Simulation summary

[PBE+D3(BJ)] In4Se3S (C2/m): avg. interlayer spacing = 8.291 Å
[r2SCAN meta-GGA] Ag2AlGaTe4 (I-4): electron effective mass = 0.12 m₀
[HSE06 hybrid DFT] GeSc2SeTe3 (Imm2), (100) surface, 14.5 Å film: ionization energy = 5.04 eV
[DFT (PBEsol)] Ge3C5 (P-43m): hole conductivity effective mass (directional harmonic mean) = 0.527 m₀
[HSE06@PBE] NaTaN2 (R-3m), (11-20) surface, 6.2 Å film: theoretical E_gap = 2.67 eV
[DFT (PBEsol)] TiNbO4 (100) surface (I-4m2), 5.9 Å film: work function φ = 3.55 eV
[PBE0@PBE] ordered Ga0.5Al0.5As, (11-20) thin film, about 10 Å thick ({110} on the underlying cubic axes), with Sb for the outermost As: E_vac − E_CBM = 3.71 eV
[DFT (PBEsol)] TaW2 (001) surface (Fmmm), 13.5 Å film: density of states within about 0.2 eV of the Fermi energy = 0.602 states/eV per atom
[mBJ] SbAsO5 (C2/c): theoretical E_gap = 3.46 eV
[DFT (PBEsol)] gallium(III) antimonide (110) surface, 8.8 Å film (remark: doubtful: it includes the strain energy of another functional's geometry): surface energy = 0.57 J/m^2
[PET-OMat-S (machine-learned potential)] Sc2InGaO6 (R3), Pb substituting for Ga, 1 in 4: ΔE_sub = 3.05 eV
[HSE06 hybrid DFT] ordered Zr0.5Ti0.5O2 (001) surface (P2/c), 5.1 Å film: theoretical lowest direct bandgap = 4.219 eV; vs experiment: bulk Zr0.5Ti0.5O2 (alloy, Pbcn): band gap = 3.65 eV (diffuse reflectance at room temperature)
[r2SCAN meta-GGA] alpha-V2O5 (Pmmn): V/N = 12.6 Å3/atom; vs experiment: volume = 12.91 Å³/atom (diffraction)
[AM05] Sr2NF (R-3m), (11-20) surface, 7.6 Å film (remark: doubtful: the pseudopotential, basis or grid may have caused an error): ionization energy = 1.20 eV
[PBEsol0] GaAl4PAs4 (11-20) surface (R3m), 6.0 Å film: ionization energy = 6.18 eV
[PBE+D3(BJ)] ordered Sn0.5Ge0.5S2 (I41/a): V/N = 23.8 Å3/atom